Calculated properties

Ag3Cu3Sn2 (Pm, No. 6), point defect In(Sn) (site 2 of 2), 25% In-doped by PBEsol → lattice constant a 4.885 Å, lattice constant b 4.456 Å, lattice constant c 5.884 Å, mean distance from the doped site to its 12 nearest neighbours 2.872 Å, change in volume per atom -0.660 %
Al2W(100) surface (Cmmm, No. 65), 7.3 Å slab by optB88-vdW → density of states within about 0.2 eV of the Fermi level 0.748 states/eV per atom
Nb3Sb (P42/mmc), Zr substituting for Nb (site 1 of 2), under -2.4% of biaxial strain in the (001) plane, 1 in 24 by r2SCAN (remark: doubtful: it includes the strain energy of another functional's geometry) → substitution energy 0.4 eV
Ag2PdSn (Pmmn, No. 59) by PET-OMAD-S (machine-learned potential) (remark: without LO-TO splitting) → top optical phonon 180 cm⁻¹
O3PdSr2(010) surface (Immm, No. 71), 6.0 Å slab by r2SCAN → mean distance to the nearest neighbour 2.186 Å, distance between the film's outermost nuclei 4.122 Å, shortest distance between two atoms 2.028 Å
LiTaZr(10-10) surface (P6_3/mmc, No. 194), 16.5 Å slab by r²SCAN+D3(BJ) → density of states within about 0.2 eV of the Fermi level 0.705 states/eV per atom
Ge3SSeTe(010) surface (Cm, No. 8), 4.0 Å slab by HSE06 → calculated smallest direct gap 1.737 eV
B1 potassium fluoride(001) surface, 16.3 Å slab by r2SCAN → electron affinity 0.4 eV
Bi2GeI2 (R-3m, No. 166), ultrathin sheet, 2L by PBE+D3(BJ) → cleavage energy 0.3 J/m²
Al4Mg3 (C2/m, No. 12) by LDA → mean distance from Al to its 12 nearest neighbours 2.941 Å
1T-hafnium disulfide, ultrathin sheet, 1L by MS2 → electron affinity 5.2 eV
GdNi5 (P6/mmm, No. 191) by PBEsol → net moment 1.4 μB per atom [lab value: saturation moment per atom 1.033 μB]
In2Ga2AlP5 (R3m) by PET-OMAD-S (machine-learned potential) → bulk modulus 72 GPa
Na3BS3 (C2/c) by LDA+SOC → mean electron mass 1.39 electron masses
AlSb (aluminum antimonide), point defect O(i)[0], antimony-rich, 54 atoms/cell by SevenNet-0 (machine-learned potential) → defect formation energy -1.5 eV
NiAs, (11-20) film, about 7 Å thick, with Fe for the outermost Ni by PBEsol → mean distance to the nearest neighbour 2.340 Å, height between the outermost atoms 5.615 Å, distance from a replaced site to the nearest atom of the rest of the film 2.304 Å